[GFN1-xTB (tight binding)] HfSi5N8 in I-4: atomic volume = 11.0 Å^3/atom
[vdW-DF] GaLaH4F2 in I4/mmm, no. 139: atomic volume = 18.0 Å^3/atom
[r2SCAN meta-GGA] AgLaN in P4/nmm, no. 129: atomic volume = 23.5 Å^3/atom
[r2SCAN meta-GGA] Nb2Si3C5 in I-4m2, no. 119: atomic volume = 11.9 Å^3/atom
[HSE06 hybrid DFT] Co4MnTe6 in R-3, no. 148, -2% biaxial strain parallel to (0001) (remark: not the ground state; doubtful): atomic volume = 21.0 Å^3/atom
[r2SCAN meta-GGA] BaLaAlS4 in P21/m: atomic volume = 26.1 Å^3/atom
[MACE-MPA-0 (machine-learned potential)] TiFe2O4 in Fd-3m, no. 227: atomic volume = 11.8 Å^3/atom [measured: volume 11.14 Å³/atom (diffraction)]
[MACE-MPA-0 (machine-learned potential)] Rh2Fe3 in P4/mmm, no. 123: atomic volume = 13.3 Å^3/atom
[r2SCAN meta-GGA] HgCoC4N4Se4 in I-4, -1.6% biaxial strain in the (001) plane (remark: doubtful: it relaxed to a cell whose proportions differ from the given one's by over 8%): atomic volume = 22.1 Å^3/atom [measured: unstrained HgCoC4N4Se4 (I-4): volume 21.00 Å³/atom (213 K, diffraction)]
[r²SCAN+D3(BJ)] CdI2-type HfS2: atomic volume = 22.2 Å^3/atom
[WC] rock-salt YSe in Fm-3m: atomic volume = 23.1 Å^3/atom [measured: volume 23.19 Å³/atom (diffraction)]
[DFT (PBEsol)] Pd4Sr2As3Sb in P-4m2, no. 115: atomic volume = 20.3 Å^3/atom